DFT results

When K2MnGe3O8 (space group R3m, no. 160) is calculated with HSE, the E (HSE06) is 82 GPa, the modulus of elasticity in shear is 31 GPa, the bulk modulus (K) is 86 GPa and the longitudinal wave velocity is 5.577 km/s.
We ran HSE on BaBi6V4O20 (space group P-1, no. 2) and found that its E (HSE06) is 59 GPa, its modulus of elasticity in shear is 25 GPa, its bulk modulus (K) is 32 GPa, its G_min is 10.5 GPa and its minimum Poisson's ratio over all directions is -0.239.
We ran HSE on Zn3P2S8 (space group P-4n2, no. 118) and found that its E (HSE06) is 53 GPa, its modulus of elasticity in shear is 21 GPa, its bulk modulus (K) is 37 GPa, its G_min is 11.1 GPa and its ratio of minimum linear compressibility to volume compressibility is 16.3 %.
We ran HSE on BaLa2Y2O7 (space group Cmc2_1, no. 36) and found that its E (HSE06) is 143 GPa, its G_HSE06 is 55 GPa and its bulk modulus (K) is 122.8 GPa.
When orthorhombic CaTiO3 (space group Pnma, no. 62) is calculated with HSE, the E (HSE06) is 290 GPa, the modulus of elasticity in shear is 116 GPa, the bulk modulus calculated with the HSE06 hybrid functional is 194 GPa and the polycrystalline Poisson's ratio is 0.251. Experimentally, CaTiO3 (Pnma) has a shear modulus of 104 GPa (perovskite, isotropic aggregate) and a bulk modulus of 170 GPa (in situ X-ray diffraction equation of state).
When CaLa2SnO6 (space group R-3, no. 148) is calculated with HSE, the E (HSE06) is 145 GPa, the G_HSE06 is 57 GPa and the bulk modulus (K) is 104.8 GPa.
We ran HSE on BaCaSn (space group Pnma, no. 62) and found that its E (HSE06) is 48 GPa, its modulus of elasticity in shear is 19.6 GPa, its bulk modulus calculated with the HSE06 hybrid functional is 29 GPa and its polycrystalline Poisson's ratio is 0.224.
We ran HSE on TlY(BO3)2 (space group R-3, no. 148) and found that its E (HSE06) is 147 GPa, its modulus of elasticity in shear is 55 GPa, its bulk modulus (K) is 146 GPa, its G_min is 40.6 GPa and its ratio of minimum linear compressibility to volume compressibility is 19.6 %.